hexagonal Rb2MnF6: theory against experiment

Volume
- calculated, PBE: 17.57 Å³/atom
- calculated, HSE06: 17 Å³/atom
- calculated, r2SCAN+U: 16.13 Å³/atom
- calculated, r2SCAN+U+rVV10: 15.53 Å³/atom
- expt.: 15.67 Å³/atom (diffraction)

Density
- calculated, r2SCAN+U: 3.89 g/cm³
- calculated, r2SCAN+U+rVV10: 4.04 g/cm³
- calculated, PBE: 3.57 g/cm³
- calculated, HSE06: 3.69 g/cm³
- expt.: 3.98 g/cm³ (hexagonal, K2MnF6 type, X-ray density)